Calculated properties

Calculations on ordered In0.8Al0.2As0.8Sb0.2 in Imm2 with r²SCAN yield an incompressibility of 57 GPa.
Calculations on SnZnSSe in P2/m with HSE06 yield a calculated E_gap of 0.00 eV.
Calculations on AcOH in R-3m with GAM yield an incompressibility of 70 GPa.
Calculations on Sc3YN2 in P63/mmc (at 2 GPa) with r²SCAN yield a volumetric change of -2.027 %.
Calculations on RbBrF2 in R-3m with HSE06+BSE yield an electron–hole binding energy of the lowest direct excitonic state of 3.778 eV.
With PBEsol0, we obtain for ordered PbZnSe1.5Te0.5 in P3m1 a calculated Eg^dir of 2.373 eV.
Calculations on Fe3Se4 in C2/m (-3% uniaxial strain along [100]) with PBEsol yield a magnetic moment of 0.00 μB/atom. In experiments on unstrained Fe3Se4 (C2/m), the saturation moment per atom is 0.1286 μB (powder, experimental value quoted from Lambert-Andron 1969).
Calculations on Sc4ZrCd5 in P4/mmm with rev-vdW-DF2 yield a DOS near EF (about ±0.2 eV) of 1.109 states/eV per atom.
With HSE06, we obtain for CuTi2Te4 in C2/m (remark: without LO-TO splitting) a highest Γ-point phonon frequency of 281 cm^-1.
With SCAN+rVV10, we obtain for MgErIr4 in F-43m a magnetic moment of 0.50 μB/atom.
With PBEsol, we obtain for Ag2Cu2O3 in I41/amd (at 9 GPa) (remark: doubtful) a DOS near EF (about ±0.4 eV) of 0.425 states/eV per atom and a maximum local spin moment of 0.110 μ_B.
Calculations on Hf4N3 in C2/m (biaxial ε∥ = -1%, (001) plane) with r²SCAN yield a cell parameter a of 10.55 Å, a cell parameter along the b axis of 3.171 Å, a unit-cell edge length c of 5.554 Å, a density ρ of 13.74 g/cm³, a ⟨dNN⟩ of 2.220 Å and a min. N–1NN distance of 2.208 Å.
With r²SCAN+rVV10, we obtain for NbSn2S5Se in P3m1 a cell parameter a of 3.592 Å, a unit-cell edge length c of 17.93 Å, a density ρ of 4.721 g/cm³, a ⟨dNN⟩ of 2.552 Å, a min. S–1NN distance of 2.508 Å and a maximum first-shell S–neighbour separation r_max of 2.555 Å.
Calculations on V2Cr2C3 in C2/m (+0.5% biaxial strain in the (001) plane) with PBEsol yield a mean atomic volume of 9.6 Å3/atom.
With r²SCAN, we obtain for CsCl-type MnPd (remark: not the ground state) a DOS near EF (about ±0.2 eV) of 0.509 states/eV per atom, a DOS spin polarization near EF of -46.02 % and a maximum local spin moment of 4.145 μ_B. In the lab, MnPd (CuAuI type, P4/mmm) shows an ordered moment of 4.4 μB (for Mn, 298 K, neutron diffraction).
Calculations on stannite-type Cu2HgSnTe4 (uniaxially strained by -1.2% along [001]) with PET-OMat-S (machine-learned potential) yield a ΔE vs. the undeformed cell of 0.385 meV/atom and a uniaxial tensile stress (negative in compression) of -0.317 GPa.
Calculations on PbSn4ZnSe6 in P2/m with HSE06 (remark: doubtful: it includes the strain energy of another functional's geometry) yield an E_f of -0.42 eV/atom.
With PBEsol, we obtain for ordered Cs1.5Na0.5S in P-4m2 a calculated Eg^dir of 1.843 eV.
With MACE-MPA-0 (machine-learned potential), we obtain for Ge6STe5 in C2/m an incompressibility of 50 GPa.
Calculations on In5AlP5Sb in P3m1 with PET-OMat-S (machine-learned potential) yield an incompressibility of 55 GPa.
With HSE06, we obtain for ZnSiPSb in Cc an electron effective mass of 0.36 m0.
Calculations on In5AlSb3As3 in P3m1 with PBEsol yield a wavenumber of the lowest-lying optical phonon at the Brillouin zone centre (negative if imaginary) of 25.35 cm^-1.
Calculations on Ta4VFe in C2/m with r²SCAN (remark: doubtful) yield a mean atomic volume of 16.0 Å3/atom.
With PBEsol, we obtain for MgRu4Ga3 in R-3m (on the lattice of MgCo4Ga3) a DOS near EF (about ±0.2 eV) of 0.819 states/eV per atom.
With PBEsol, we obtain for In7PAs4Sb2 in R3m a mean atomic volume of 29.6 Å3/atom.
Calculations on TaIrCo2 in Amm2 with PBEsol yield a calculated E_gap of 0.00 eV.
With r²SCAN, we obtain for Nb2SeS in Cm (-2% biaxial strain in the (001) plane) a mean atomic volume of 16.4 Å3/atom.
Calculations on ordered Mg0.25Zn0.75O in Pmc2_1 (shear strain of +1.5% between the [010] and [001] directions) with HSE06 yield a calculated Eg^dir of 3.019 eV. When Mg0.25Zn0.75O (alloy, P63mc) is measured, the band gap is 3.83 eV (film, optical absorption).
Calculations on CaRhFeAsP in Imm2 (shear strain of +0.75% between the [010] and [001] directions) with mBEEF yield a calculated E_gap of 0.00 eV.
Calculations on Zr2FeSi3 in P6_3/mmc with r²SCAN yield a mean atomic volume of 14.5 Å3/atom.
With LDA, we obtain for Hf2RuAl3 in P6_3/mmc (uniaxially strained by +1.2% along [11-20]) a DOS near EF (about ±0.4 eV) of 0.784 states/eV per atom.
With r²SCAN, we obtain for hexagonal Y2O3 in P-3m1 (-3% [11-20] uniaxial strain, lateral dimensions fixed) a calculated Eg^dir of 5.269 eV. In experiments on unstrained Y2O3 (Ia-3), the band gap is 5.5 eV.